Formula & Space group & Case & Theory & Remark & Result & experimental value \\
\hline
S1 Se1 Zr1 & - & free-standing 2D crystal & DFT-PBE & - & IP 5.7 eV & - \\
tetragonal Cs1 Rb1 Se1 & P4/mmm & (4,4) superlattice & PET-OMat-S (machine-learned potential) & - & volume per atom 48 Å3/atom & - \\
matlockite-type BaFBr & P4/nmm & - & DFT-PBEsol & - & volume per atom 24 Å3/atom & volume 25.20 Å³/atom (diffraction) \\
trigonal Al1 Cu2 In1 Ni2 & P3m1 & (1,1) superlattice & DFT-PBEsol & - & DOS within ~0.4 eV of E$_{F}$ 0.612 states/eV per atom & - \\
layered hexagonal aluminum nitride & - & - & PET-OMat-S (machine-learned potential) & - & volume per atom 10 Å3/atom & AlN (P63mc): volume 10.43 Å³/atom (diffraction) \\
WSe$_{2}$ (tungsten diselenide) & - & free-standing 2D crystal, bilayer, 180° twist, Se above a hollow site & HSE06@PBE & - & CBM depth below vacuum 3.3 eV & - \\
orthorhombic Hf1 Re2 V2 Zr1 & Imm2 & (1,1) superlattice & DFT-PBE & - & DOS within ~0.4 eV of E$_{F}$ 0.627 states/eV per atom & - \\
orthorhombic Ag2 Al1 In1 Te4 & P222$_{1}$ & (2,2) superlattice & DFT-PBE & doubtful: it includes the strain energy of another functional's geometry & formation energy per atom -0.3 eV atom⁻¹ & - \\